Simulation summary

Ni3CuAl4 intermetallic (P4/mmm); r²SCAN; formation enthalpy: -0.58 eV atom⁻¹
trirutile MgBi2O6, under uniaxial strain of +1% in the [001] direction; r²SCAN; V/N: 12.8 Å3/atom
Cu2Pt3 (P-3m1), on the lattice of Cu2Al3; LDA; computed electronic band gap: 0.00 eV
MgPt2In intermetallic (P4/mmm); GGA-PBEsol; bulk modulus K: 157 GPa
SrCaSn2TeS3 (Pm); vdW-DF2; formation enthalpy: -1.35 eV atom⁻¹
CaYRh4 intermetallic (F-43m); LDA (remark: doubtful: it includes the strain energy of another functional's geometry); formation enthalpy: -0.58 eV atom⁻¹
Ta3Ge2Si4 (C222); SevenNet-l3i5 (machine-learned potential); formation enthalpy: -0.38 eV atom⁻¹
GaSbSeTe2 (C2/m), lattice fixed to that of ScSbSeTe2; r2SCAN+D3(BJ); lowest Γ-point phonon frequency excluding acoustic modes (imaginary reported as negative): 26.09 1/cm
CaPbHf2O6 (calcium lead hafnium oxide) (Imm2), +3% equibiaxial strain in (100); GGA-PBEsol; computed direct band gap: 3.232 eV
Ge3SeTe2 (P3m1); PET-OMat-S (machine-learned potential) (remark: without LO-TO splitting); ω_max(Γ): 179 1/cm
alpha-Ti, under uniaxial strain of +1% in the [0001] direction; PET-MAD-S 1.6 (machine-learned potential); strain-induced change in total energy: 0.867 meV/atom; longitudinal stress in uniaxial tension (+) or compression (−): 1.558 GPa
LiAgAl2Te3Se (Cm); BEEF-vdW; formation enthalpy: -0.59 eV atom⁻¹
LaYSnSe (lanthanum yttrium tin selenide) (R3m); r²SCAN; resistivity–mean free path product in the basal plane: 46.11 10⁻¹⁶ Ω m²; ρλ along the c-axis: 70.18 10⁻¹⁶ Ω m²
TiAgGa intermetallic (Amm2); LDA; density of states within about 0.4 eV of the Fermi energy: 0.746 states/eV per atom
ZnB2SiO6 (R-3); GGA-PBEsol; bulk modulus K: 190 GPa
MgHfO3 (magnesium hafnium oxide) (Cmcm); r²SCAN; formation enthalpy: -3.27 eV atom⁻¹
CaZn3SSe3 (P3m1); optB88-vdW; formation enthalpy: -1.01 eV atom⁻¹
BaScB2O6 (R-3); GGA-PBEsol; elastic stiffness constant C33: 82.39 GPa; elastic stiffness constant C44: 13.06 GPa; Poisson's ratio (Voigt–Reuss–Hill average): 0.354; longitudinal sound velocity v_l (polycrystalline): 5.511 km/s; transverse wave speed c_T in a polycrystalline solid: 2.622 km/s; Debye characteristic temperature from elastic data: 374.5 K
ZrNi2Cu intermetallic (P4/mmm); r²SCAN; formation enthalpy: -0.22 eV atom⁻¹
ferroelectric LiNbO3 (R3c), +0.5% biaxial strain in the (11-20) plane; HSE; computed direct band gap: 5.135 eV; strain-induced change in total energy: 0.405 meV/atom; avg. in-plane stress (+ = tension): 1.234 GPa [lab value: unstrained LiNbO3 (R3c): smallest direct gap 3.8 eV (single crystal, optical absorption)]
Ti2NbV2Fe intermetallic (C2/m), -4.5% (100) biaxial strain, out-of-plane dimension fixed; GGA-PBEsol; lowest Γ-point phonon frequency excluding acoustic modes (imaginary reported as negative): 134.7 1/cm
Al3As2Sb (P3m1); r²SCAN; formation enthalpy: -0.46 eV atom⁻¹
TlHS (P-1); rVV10; highest Γ-point phonon frequency of the simulation cell: 4257 1/cm
InNbO4 (indium niobium oxide) (F-43m), lattice fixed to that of YNbO4; BEEF-vdW (remark: without LO-TO splitting); ω_max(Γ): 847 1/cm [lab value: unstrained InNbO4 (P2/c): highest zone-centre phonon 817 cm⁻¹ (powder, Raman spectroscopy)]
Na2MgZrSe4 (sodium magnesium zirconium selenide) (P2/m); SevenNet-l3i5 (machine-learned potential); V/N: 23.6 Å3/atom
CdBe4Te5 (cadmium beryllium telluride) (I-4m2); r²SCAN (remark: without LO-TO splitting); ω_max(Γ): 512 1/cm
ZrMoN (zirconium molybdenum nitride) (P31m); HSE; computed electronic band gap: 0.00 eV
CaPdCl5 (calcium palladium chloride) (C2/c); HSE; formation enthalpy: -1.35 eV atom⁻¹
HfV4W intermetallic (F-43m); PET-OMat-S (machine-learned potential); formation enthalpy: -0.04 eV atom⁻¹
TiW2MoSi8 (Pmmm); HSE; formation enthalpy: -0.42 eV atom⁻¹
SnGe3Si6 (I-4m2); GFN1-xTB (tight binding); lowest Γ-point phonon frequency excluding acoustic modes (imaginary reported as negative): 43.10 1/cm
MgZnAsI (R-3m); mTASK; hole effective mass m_h* harmonically averaged over directions: 0.322 m0